Calculated properties

[MACE-MPA-0 (machine-learned potential)] SrZnGa2 (space group No. 63): bulk modulus = 39 GPa
[LDA] ordered NbNiGe0.5Si0.5 (space group No. 26): density of states within about 0.4 eV of the Fermi level = 0.628 states/eV per atom
[BEEF-vdW] C10H4Cl5NO2S (space group No. 2), uniaxially strained by -3% along [001], zero transverse strain (remark: doubtful): hole mass (harmonic mean over directions) = 4.595 m_e
[PET-OMat-S (machine-learned potential)] MgPb3S4 (space group No. 12), +1% isotropic strain within the (001) plane: energy relative to the unstrained cell = 1.384 meV/atom, mean in-plane stress, positive in tension = 0.886 GPa
[r²SCAN] Pb2GeHgTe4 (space group No. 65): lattice constant a = 8.842 Å, lattice constant b = 12.78 Å, lattice constant c = 4.456 Å, density = 7.901 g/cm³, mean distance to the nearest neighbour = 3.098 Å
[PBEsol] Ba2NbMoO6 (space group No. 225), pressurized to 10 GPa (remark: not the ground state): volume = 12.6 Å³ per atom
[SCAN+rVV10] Cu3P2O8 (space group No. 2) (remark: not the ground state): largest spin moment on one atom = 0.743 μB [observed: ordered moment = 0.68 μB (for Cu)]
[PBEsol] MnSbS2Br (space group No. 12), (001) biaxial strain, ε_∥ = -3%, ε_⊥ = 0: net moment = 1.00 μB per atom